Calculated properties

* CuGaSi₂As₄ [I4̄2m, #121]: DFT (r2SCAN) computed electronic band gap 0.2 eV
* Ba₅Ca₂Th₂O₁₁ [I4/mmm, #139]: DFT (r2SCAN) computed electronic band gap 1.9 eV
* LaAuO₂ [Cmcm, #63]: hybrid DFT (HSE06) computed electronic band gap 2.1 eV
* magnesium thioindate [P3m1, #156]: DFT (r2SCAN) computed electronic band gap 0.1 eV
* MgMnF₆ [R3̄, #148]: DFT (r2SCAN) computed electronic band gap 3.3 eV
* SrBe₂N₂ [I4/mcm, #140]: hybrid DFT (HSE06) computed electronic band gap 3.1 eV
* ytterbium orthoaluminate [Pnma, #62]: hybrid DFT (HSE06) computed electronic band gap 4.6 eV; vs measured: optical gap = 5.0 eV (295 K, optical absorption edge)
* Ni₈P [I4/mmm, #139]: DFT-PBE computed electronic band gap 0.0 eV
* Li₃Y₂Ni₂Sb₃ [P3m1, #156]: hybrid DFT (HSE06) computed electronic band gap 0.0 eV
* RaHfO₃ [Pm3̄m, #221]: hybrid DFT (HSE06) computed electronic band gap 5.2 eV
* Li2Mg3Si2 [R3m]: hybrid DFT (HSE06) computed electronic band gap 0.4 eV
* CaHfO3 [Imma]: r2SCANh computed electronic band gap 5.5 eV
* Li₄MgP₂ [R3̄m, #166]: hybrid DFT (HSE06) computed electronic band gap 1.3 eV
* hafnium tritelluride [P2₁/m, #11]: DFT-PBE computed electronic band gap 0.0 eV
* HfSn₂O₆ [Pnnm, #58]: an optimally tuned hybrid with spin-orbit coupling computed electronic band gap 4.4 eV
* ordered HgI₁.₅Br₀.₅ [R3m, #160]: hybrid DFT (HSE06) computed electronic band gap 2.7 eV